Computed values

compound  symmetry  system  theory  remark  formation energy from the elements [eV atom⁻¹]  measured
Ge3Ni2Ru2Si  #6  -  RPBE  doubtful: it includes the strain energy of another functional's geometry  -0.3  -
CoAl (cobalt aluminide)  #25  initial symmetry Pm  DFT-r2SCAN  doubtful: it includes the strain energy of another functional's geometry  -0.3  CoAl (Pm-3m): formation enthalpy -110 kJ/mol (thermochemical measurement)
HfGeO4 (hafnium germanate)  #113  -  DFT-PBEsol  -  -2.6  -
BiSbSe3  #71  -  PET-OMAD-S (machine-learned potential)  -  -0.1  -
La2PtSi6  #38  -  DFT-PBEsol  -  -0.6  -
CdPbTe2  #12  -  DFT-r2SCAN  doubtful: it includes the strain energy of another functional's geometry  -0.4  -
NiPbTe4Tl2  #121  -  PET-OMat-S (machine-learned potential)  -  -0.1  -
CCrHf  #62  -  DFT-PBE  -  -0.3  -
tetragonal zirconia  -  -  DFT-PBE  doubtful: it includes the strain energy of another functional's geometry  -3.4  ZrO2 (phase not stated): formation enthalpy -1086 kJ/mol (298 K, nonstoichiometric compound)
Cu9Pt2Rh  #123  -  PW91  -  -0.1  -
ordered Si1.5Ge0.5C  #186  -  PET-OMat-S (machine-learned potential)  -  0.2  -
HfSi4WZr2  #6  -  DFT-PBEsol  doubtful: it includes the strain energy of another functional's geometry  -0.7  -
ordered W0.25Mo0.75O3  #6  -  DFT-r2SCAN  doubtful: it includes the strain energy of another functional's geometry  -2.1  -
MoVS2Se2  P3m1  -  PBE+D3(BJ)  -  -0.8  -
AuCu2InSn2  #107  -  LAK  doubtful: it includes the strain energy of another functional's geometry  0.1  -
Ge11Pb5  #156  -  DFT (LDA)  -  0.2  -
NbAs (niobium arsenide)  #109  -  DFT-PBE  -  -0.7  -
AlN3ScY  #156  -  DFT (LDA)  -  -1.9  -
Mo4Nb  #166  -  DFT-PBE  -  0.3  -
Ti5Cr2N7  C2/m  C2/m order with 48% unlike pairs  DFT-PBEsol  -  -1.6  -
AsPPbSn  #160  -  DFT (LDA)  -  0.1  -
CGeSiSn  #156  -  DFT-PBE  -  0.4  -
CCa3S  #221  -  DFT-PBEsol  -  -0.5  -
CdSeSnTe  #160  -  optB88-vdW  doubtful: it includes the strain energy of another functional's geometry  -0.4  -